## orthorhombic Nb3B4 in #71, (010) surface plane, 4.9 Å film
r²SCAN+rVV10 results
theoretical energy band gap: 0.0 eV
experiment: bulk Nb3B4 (Immm): band gap = 0 eV (metallic, no gap)

## NaCl-type SrS, (110) surface plane, 8.4 Å film
DFT-HSE06 results
theoretical energy band gap: 3.1 eV
experiment: bulk SrS (Fm-3m): band gap = 4.32 eV (an indirect gap, at an unstated temperature)

## tetragonal Ca2Ir2In in #127
HSE12s results
theoretical energy band gap: 0.0 eV

## monoclinic Cr5Mn in #12, (110) surface plane, 10.6 Å film
HISS results
theoretical energy band gap: 0.0 eV